Calculated properties

At the SevenNet-l3i5 (machine-learned potential) level, Cd2PbS3 (space group I4/mmm, #139) shows a bulk elastic modulus of 63 GPa.
According to r2SCAN, CaMg5InGa (space group C2/c, #15) (remark: doubtful: the k-mesh, or the interpolation on it, may be too coarse) has a bulk elastic modulus of 39 GPa.
According to PBEsol, Cs2GeCl2At2 (space group I4/mmm) has a bulk elastic modulus of 16 GPa.
Experimentally, Ga2SeTe2 (defect zincblende, aperiodic 2D vacancy structures, F-43m) has a bulk modulus of 38 GPa (powder, 300 K, high-pressure X-ray diffraction in diamond anvil cell). At the LDA level, Ga2SeTe2 (space group R-3m) shows a bulk elastic modulus of 49 GPa.